PBE run on P, Sb substituting for P in a sheet, under +0.8% of biaxial strain in its plane, 6.25% Sb (remark: doubtful) finished: ionization energy = 4.9 eV
PBE+D3(BJ) run on (100)-oriented orthorhombic zinc germanium nitride surface, 8.3 Å thick finished: ionization energy = 5.5 eV
r2SCAN run on (001)-oriented α-cristobalite-like carbon dioxide surface, 5.6 Å thick finished: ionization energy = 9.5 eV
HSE06@PBE run on tetragonal zinc germanate (Zn2GeO4) (I-42d, No. 122), (110)-oriented surface, 10.1 Å thick finished: ionization energy = 9.3 eV
HSE06 run on Al4TeSeS2, 2D sheet (remark: doubtful) finished: ionization energy = 5.9 eV
PBE0@PBE run on cubic hafnium oxysulfide (HfOS) (P213, No. 198), (001)-oriented surface, 11.3 Å thick finished: ionization energy = 6.1 eV
PBEsol run on (11-20)-oriented trigonal Sn2SiGe3 surface (P3m1, No. 156), d_slab = 8.4 Å, hydrogen termination finished: ionization energy = 4.5 eV
PBEsol run on wurtzite AlP (P63mc), (10-10) surface, 6.7 Å film finished: ionization energy = 5.8 eV
SCAN run on orthorhombic Ge2SSe (Pmc21, No. 26), 2D sheet, 2-layer stack (remark: doubtful) finished: ionization energy = 4.9 eV; vs experiment: Ge2SSe (alloy, Pnma): ionisation energy 5.6 eV (XPS)
PW91 run on (10-10)-oriented trigonal Pb2CdS2Se surface (P-3m1, No. 164), 14.2 Å thick finished: ionization energy = 4.8 eV
PBE run on CuCrS2 (R3m), (11-20) surface, 6.9 Å film finished: ionization energy = 4.9 eV
PBE run on (100)-oriented orthorhombic Ga4AlSb5 surface (Imm2, No. 44), 4.4 Å thick finished: ionization energy = 4.9 eV
r²SCAN+rVV10 run on monoclinic SnGeS2Se2 (Pm, No. 6), 2D sheet, 1 ML (remark: doubtful) finished: ionization energy = 6.1 eV
PBE+D3(BJ) run on trigonal beryllium chloride (BeCl2) (P-3m1, No. 164), 2D sheet, 2-layer stack finished: ionization energy = 7.6 eV
PBEsol run on (001)-oriented monoclinic LaAsO3 surface (P21/m, No. 11), 18.2 Å thick finished: ionization energy = 5.1 eV
PBE run on (110)-oriented B1 magnesium oxide surface, 8.9 Å thick finished: ionization energy = 4.4 eV; vs experiment: MgO (Fm-3m): ionisation energy 6.7 eV (MIES)
vdW-DF-cx run on (10-10)-oriented rhombohedral InGaS3 surface (R32, No. 155), 3.7 Å thick finished: ionization energy = 6.1 eV
HSE06@PBE run on rhombohedral InGaSe2 (R3m, No. 160), 2D sheet, 1 ML (remark: doubtful) finished: ionization energy = 6.5 eV
PBE run on (001)-oriented γ-lithium aluminate surface, 6.3 Å thick finished: ionization energy = 6.3 eV
PBE+D3(BJ) run on monoclinic Ga6TeSe5 (Cm, No. 8), 2D sheet, 2-layer stack (remark: doubtful) finished: ionization energy = 5.2 eV
WC run on (100)-oriented tetragonal Sr2TiSnO6 surface (I4/m, No. 87), 11.3 Å thick finished: ionization energy = 6.1 eV
PBEsol run on monoclinic Ga2S3 (Cc), (010) surface, 13.1 Å film finished: ionization energy = 6.1 eV
rSCAN run on (110)-oriented zinc-blende gallium phosphide surface, 17.5 Å thick finished: ionization energy = 5.6 eV; vs experiment: ionisation energy 5.98 eV (single crystal, (110) face, 1x1 surface)
PBE+D3(BJ) run on monoclinic BiSbTe3 (C2/m, No. 12), 2D sheet, 1 ML finished: ionization energy = 5.1 eV
PBEsol run on (010)-oriented monoclinic Sb4SeTe5 surface (C2/m, No. 12), 4.2 Å thick finished: ionization energy = 4.8 eV
HSE06@PBE run on ZnTe (F-43m), (110) surface, 10.9 Å film finished: ionization energy = 5.7 eV; vs experiment: ionisation energy 5.76 eV ((110) face)
r2SCAN run on Si2GeSn (P3m1), (11-20) surface, 4.1 Å film, hydrogen-capped finished: ionization energy = 5.6 eV
PBEsol run on (010)-oriented monoclinic SnSi3CGe3 surface (Cm, No. 8), 3.8 Å thick finished: ionization energy = 4.9 eV
rev-vdW-DF2 run on BiSb3Se3Te3 (Cm), sheet, 2 layers finished: ionization energy = 5.2 eV
PBE run on cubic aluminum nitride (AlN) (F-43m, No. 216), (110)-oriented surface, 7.8 Å thick finished: ionization energy = 5.5 eV; vs experiment: AlN (P63mc): ionisation energy 9.5 eV (air-exposed epitaxial film, unchanged after sputter and anneal, synchrotron ARUPS)
LDA run on Ga3In2Sb5 (R3m), (11-20) surface, 4.4 Å film finished: ionization energy = 4.9 eV
r2SCAN run on (100)-oriented tetragonal copper cadmium germanium selenide surface, 11.5 Å thick finished: ionization energy = 5.8 eV